DFT results

Nb2CuAl3 (space group R-3m) by r2SCAN => unit-cell parameter a 5.128 angstrom, c-axis lattice parameter 11.91 angstrom
SrZn₃Ga₉ (space group P1̄), neutral Ga vacancy (12-fold site), simulation box of 26 atoms by PBEsol (remark: doubtful: a label or description may not fit the structure that was computed) => near-Fermi-level density of states (DOS, window half-width ≈ 0.4 eV) 0.369 states/eV per atom
Y₈Ge₅S (space group I4̄), neutral Y vacancy (3-fold site), simulation box of 28 atoms by HSE06 => near-Fermi-level density of states (DOS, window half-width ≈ 0.4 eV) 0.398 states/eV per atom
BeZnS₂ (space group I4̄2d), Cu atom occupying a Zn lattice site, 1 out of 8 by r2SCAN => highest spin moment of any atom 0.366 μB
Pd₅Sn₇ (space group I4mm) by HSEsol => near-Fermi-level density of states (DOS, window half-width ≈ 0.4 eV) 0.286 states/eV per atom
Zr6AlTe2 (space group P31m), Br substituting for Te, 1 in 6 by r2SCAN => near-Fermi-level density of states (DOS, window half-width ≈ 0.4 eV) 0.744 states/eV per atom
NbS₂ (space group R3̄m), atomically thin sheet, layer count 4 by r2SCAN+rVV10 => near-Fermi-level density of states (DOS, window half-width ≈ 0.2 eV) 0.606 states/eV per atom
Hf4Cr2CN5 (space group P-3m1) by PBEsol => near-Fermi-level density of states (DOS, window half-width ≈ 0.4 eV) 0.322 states/eV per atom, spin polarisation of the electronic states near the Fermi level 2.52 %, highest spin moment of any atom 2.071 μB
Zr₂ZnSi (space group C2), Mo atom occupying a Zr lattice site (next to 3 Si and 4 Zn), 1 out of 14 by vdW-DF-cx (remark: doubtful: it includes the strain energy of another functional's geometry) => energy of substitution 1.4 eV
ReO3-type CaZrF₆, (110)-oriented surface, 12.0 Å thick layer by HSE06 => ionization potential (IP) 10.3 eV
CoNiCuAl₃ (space group P4mm), (110)-oriented surface, 4.1 Å thick layer by PBEsol => electron work function 4.8 eV
La₂LuNbO₇ (space group Ama2) by SevenNet-0 (machine-learned potential) => highest Γ-point phonon frequency of the simulation cell 800.7 cm⁻¹
MgSc₃N (space group P1), S atom occupying a N lattice site (site 2 of 2), 1 out of 6 by r2SCAN => unit-cell parameter a 3.264 angstrom, cell parameter along the b axis 5.678 angstrom, c-axis lattice parameter 10.75 angstrom, average bond length at the dopant site (6 nearest neighbors) 2.434 angstrom, lattice volume change on a per-atom basis 3.215 %
CaAg₂GeF₈ (space group Cmmm), neutral Ge self-interstitial, simulation box of 24 atoms by HSE06 => calculated max. energy gap near E_F 2.505 eV, calculated energy gap between occupied and unoccupied states 1.340 eV
RbScIn₂Cl₆ (space group R3), neutral Cl self-interstitial, 30-atom simulation cell, with respect to the elemental phases by HSE06 (remark: doubtful: it includes the strain energy of another functional's geometry) => formation energy E_f -0.1 eV
GaAlSe₃ (space group C2/m), atomically thin sheet, layer count 2 by vdW-DF-C09 => calculated minimum direct band gap 1.719 eV
Cu2CdSnTe4 (space group I-42m) by HSEsol => calculated energy gap between occupied and unoccupied states 0.756 eV
ZrS2 (space group P21/m), (100) surface, 19.2 Å film by LDA => ionization potential (IP) 6.2 eV [measured: ZrS2 (P-3m1): ionisation energy = 6.9 eV (single crystal, (001) face, photoemission threshold)]
Sr₂Zn₄GeSi₃ (space group P4̄m2) by BEEF-vdW => near-Fermi-level density of states (DOS, window half-width ≈ 0.4 eV) 0.199 states/eV per atom
Ti₂WSi₂, film with its surfaces parallel to the (101) planes, slab thickness of about 11 Å, indexed in the ordered cell, Ti atoms nearest the surface replaced with Hf by SOGGA => electron work function 3.8 eV
ZnP₂ (space group Pna2₁) by HISS => calculated bandgap energy 2.5 eV [measured: ZnP2 (black modification (type 2)): band gap = 1.6 eV (single crystal, 2 K, from C exciton series, E parallel to c)]
Si₇C₅Ge₂ (space group Imm2) by optB88-vdW => near-Fermi-level density of states (DOS, window half-width ≈ 0.4 eV) 0.126 states/eV per atom
Cs₂RbK₂CuSb₂ (space group R3̄m), neutral Cs-on-K antisite, 32-atom simulation cell, with respect to the elemental phases by LDA (remark: doubtful: it includes the strain energy of another functional's geometry) => formation energy E_f 0.0 eV
Na₂PtS₂ (space group Immm), (100)-oriented surface, 10.6 Å thick layer by r2SCAN => average distance from each atom to its closest neighbor 2.497 angstrom, geometric slab thickness excluding atomic radii 8.777 angstrom, shortest interatomic distance d_min 2.237 angstrom